- MnZn3Te4 (P-42m), biaxially strained by +1.6% in the (110) plane: LDA magnetic moment 0.0 μB per atom
- EuAg4Sb2 (R-3m): r2SCAN magnetic moment 1.0 μB per atom; vs measured: saturation moment per atom 0.9857 μB (trigonal CaCu4P2-type, single crystal, in a saturating field, 2 K, VSM magnetisation)
- VZn3 (Fm-3m): HSE06 magnetic moment 0.6 μB per atom
- CoCu3 (R-3m): OFR2 magnetic moment 0.4 μB per atom
- CaFeOS (P21): TASK magnetic moment 0.0 μB per atom
- La2FeAlO6 (I4/m), biaxially strained by +1.5% in the (001) plane: r2SCAN+rVV10 (remark: not the ground state) magnetic moment 0.5 μB per atom
- InMnVCl6 (P312): LDA+U magnetic moment 0.8 μB per atom
- Mn2NiAl3 (P4/mmm): r2SCAN magnetic moment 0.9 μB per atom
- SrMn2Sb2 (P-3m1), +2% biaxial strain in the (0001) plane, other dimensions held: r2SCAN+SOC (remark: not the ground state) magnetic moment 1.8 μB per atom
- FePt2Zn (P4/mmm): HISS magnetic moment 0.9 μB per atom
- NaMoIn2F6 (Fm-3m): r2SCAN+rVV10 magnetic moment 0.3 μB per atom
- Ni7Cu (Fm-3m): OFR2 magnetic moment 0.5 μB per atom
- CaZnVO4 (Imma): HISS magnetic moment 0.1 μB per atom
- MnAl (P4/mmm), P = 5 GPa: r2SCAN magnetic moment 1.5 μB per atom
- ZrTiVS6 (P3m1), at the lattice parameters of ZrTiSnS6: MGGAC magnetic moment 0.1 μB per atom
- Ti3Mg2 (R-3m): PBEsol magnetic moment 0.4 μB per atom
- VS2 (R3m), -2.4% [1-100] uniaxial strain: r2SCAN+rVV10 magnetic moment 0.3 μB per atom
- RuCoAl (Cmcm): rMGGAC magnetic moment 0.9 μB per atom
- CaCoOS (Cmc21): TASK magnetic moment 0.0 μB per atom
- VPt2Ga (Fm-3m): LDA magnetic moment 0.4 μB per atom
- Hf3MnO (Pm-3m): revTPSS magnetic moment 0.5 μB per atom
- alpha-oxygen (O): HSE06+D3 magnetic moment 1.0 μB per atom
- MnVFe10 (C2/m): r2SCAN (remark: doubtful) magnetic moment 2.2 μB per atom
- CaCoMnGe2 (I-4m2), +1.5% (001) biaxial strain, out-of-plane dimension fixed: r2SCAN magnetic moment 1.0 μB per atom